Calculated properties

Crystal; Symmetry; System; Method; Remark; Result; lab value
orthorhombic Nb6MoRh intermetallic; Pmmm, #47; -; DFT (r2SCAN); doubtful: the k-mesh, or the interpolation on it, may be too coarse; density of electronic states g(E) within roughly 0.2 eV on either side of the Fermi level 0.583 states/eV per atom; -
SrSn2; C2/m; -; OFR2; -; density of electronic states g(E) within roughly 0.4 eV on either side of the Fermi level 0.128 states/eV per atom; -
cubic nickel germanide NiGe; F-43m, #216; -; DFT-PBEsol; -; "density of electronic states g(E) within roughly 0.2 eV on either side of the Fermi level 0.525 states/eV per atom; avg. Fermi velocity v_F 7.864 10⁵ m/s; structural energy difference relative to the P213 form 545.0 meV atom⁻¹"; -
orthorhombic TaVPd4Ni2 intermetallic; C222, #21; -; PET-OMat-S (machine-learned potential); -; volume per atom 14.1 Å³/atom; -
tetragonal cadmium lead selenide CdPb4Se5; I4/mmm, #139; -; DFT (r2SCAN); -; volume per atom 28.4 Å³/atom; -
tetragonal CrAl4 intermetallic; I4/m, #87; moments aligned ferromagnetically; DFT (r2SCAN); doubtful: it relaxed to a cell whose proportions differ from the given one's by over 8%; "density of electronic states g(E) within roughly 0.4 eV on either side of the Fermi level 0.451 states/eV per atom; degree of spin polarisation around E_F -25.19 %; highest spin magnetic moment among all atomic sites 2.709 Bohr magnetons"; -
GeGaPSe; P3m1; -; BLYP+D3; -; lowest optical-branch frequency at the BZ center (negative for an imaginary mode) 63.30 cm^-1; -
CaPb4S5; I4/m; -; DFT-PBEsol; -; "strong optical absorption onset E_onset at 10 μm⁻¹ 1.748 eV; reflectance R at λ = 589 nm 42.96 %; refractive index at a wavelength of 589 nm 4.616; optical constant k at λ = 589 nm 0.912; refractive index at a wavelength of 193 nm 1.035; optical constant k at λ = 193 nm 2.205"; -
tetragonal B2PN; I-42d, #122; -; DFT-PBEsol; -; electron effective mass 0.33 m0; -
rhombohedral Nb2V3Fe intermetallic; R-3m, #166; ε_biax = -1.6% in the (0001) plane; SevenNet-0 (machine-learned potential); -; "strain-induced change in total energy 4.780 meV atom⁻¹; mean in-plane stress (negative in compression) -3.176 GPa"; -
monoclinic Fe2Pd8Ga intermetallic; C2/m, #12; -; DFT-PBEsol; -; "lattice constant a 13.68 Å; lattice parameter b 3.907 Å; lattice parameter c 5.987 Å; density 11.08 g/cm^3; average nearest-neighbor distance 2.620 Å; β angle of the conventional unit cell 104.7 deg"; -
trigonal Ga4NP2As; P3m1, #156; under an applied pressure of 7.5 GPa; hybrid DFT (HSE06); -; calculated E_gap 0.00 eV; -
tetragonal Sc5AuAg4 intermetallic; P4/mmm, #123; -; MS1; -; volume per atom 19.9 Å³/atom; -
cubic Pd2MnGa intermetallic; Fm-3m, #225; under an applied pressure of 10 GPa; DFT-PBEsol; -; volume per atom 13.5 Å³/atom; -
orthorhombic magnesium silver aluminum sulfide Mg2AgAlS4; Ama2, #40; -; DFT (LDA); doubtful: it includes the strain energy of another functional's geometry; energy per atom referenced to the I-42m atomic arrangement 28.29 meV atom⁻¹; -
tetragonal hafnium titanium germanide Hf2TiGe2; P4/mbm, #127; -; DFT (r2SCAN); -; "density 10.21 g/cm^3; average nearest-neighbor distance 2.648 Å; lattice constant a 6.911 Å; lattice parameter c 3.748 Å; mean distance between the titanium site and the 4 closest atoms 2.700 Å"; -
trigonal hafnium titanium bismuth phosphide HfTi3Bi2P2; P3m1, #156; -; r2SCAN+rVV10; -; heat of formation -0.87 eV atom⁻¹; -
tetragonal barium strontium oxide Ba4SrO5; I4/m, #87; -; rSCAN; -; hole eff. mass (directional harmonic avg.) 0.989 m0; -
rhombohedral hafnium titanium chromium nitride HfTi2Cr2N5; R3m, #160; -; SevenNet-l3i5 (machine-learned potential); -; heat of formation -1.17 eV atom⁻¹; -
orthorhombic zirconium titanium selenide Zr3TiSe8; Cmmm, #65; -; hybrid DFT (HSE06); -; "lattice constant a 8.977 Å; lattice parameter b 9.031 Å; lattice parameter c 7.548 Å; density 5.174 g/cm^3; average nearest-neighbor distance 2.570 Å; distance from titanium to the closest atom in its first coordination shell 2.497 Å"; -
ScInGa2S6; Imm2; -; DFT (r2SCAN); -; "density 3.792 g/cm^3; average nearest-neighbor distance 2.402 Å; lattice constant a 3.847 Å; lattice parameter b 33.28 Å; lattice parameter c 6.726 Å; mean first-shell distance ⟨R⟩ for the S site 2.559 Å"; -
trigonal Co5Al3 intermetallic; P3m1, #156; same cell size and shape as Cu5Al3; hybrid DFT (HSE06); -; calculated E_gap 0.00 eV; -
monoclinic lead bromide PbBr4; C2/c, #15; under an applied pressure of 8 GPa; r2SCAN+D3(BJ); -; calculated min. direct gap 0.901 eV; -
monoclinic K2Li4LuScSb4; C2/m, #12; -; hybrid DFT (HSE06); -; calculated E_gap 0.99 eV; -
monoclinic Cd4Zn2S3Te3; Cm, #8; ε_biax = +1% in the (001) plane; DFT-PBEsol; -; volume per atom 27.2 Å³/atom; -
trigonal Ni2Au3CuSn6 intermetallic; P-31m, #162; ε_biax = -0.5% in the (0001) plane; MACE-MPA-0 (machine-learned potential); -; volume per atom 20.6 Å³/atom; -
orthorhombic Cu4Ge2Se3S3; Pmm2, #25; Pmm2 ordering, 50% unlike pairs; DFT (LDA); doubtful: it includes the strain energy of another functional's geometry; E_rel (reference: Pmm2 ordering, 56% unlike pairs) 61.24 meV atom⁻¹; -
trigonal BiSbSe2Te; P3m1, #156; same cell size and shape as InSbSe2Te; rev-vdW-DF2; -; calculated min. direct gap 0.417 eV; unstrained BiSbSe2Te (tetradymite solid solution, R-3m): band gap = 0.3 eV (77 K, scanning tunneling spectroscopy)
monoclinic magnesium tin zinc oxide Mg2SnZnO4; P2/m, #10; under an applied pressure of 4 GPa; DFT (r2SCAN); -; electron effective mass 0.45 m0; -
RbPbIBr2; Cmc21; -; PET-OMat-S (machine-learned potential); -; incompressibility 14 GPa; -
cubic NaSrHfNbO6; F-43m, #216; +3% biaxial (001) strain at constant perpendicular cell length; DFT (r2SCAN); -; "average nearest-neighbor distance 2.191 Å; distance from strontium to the closest atom in its first coordination shell 2.894 Å; longest center-to-vertex distance in the Sr coordination polyhedron 2.936 Å"; -
Zn2Cd2SSeTe2; Amm2; -1.6% biaxial strain in the (001) plane; HSE06@PBE; -; calculated E_gap 1.29 eV; -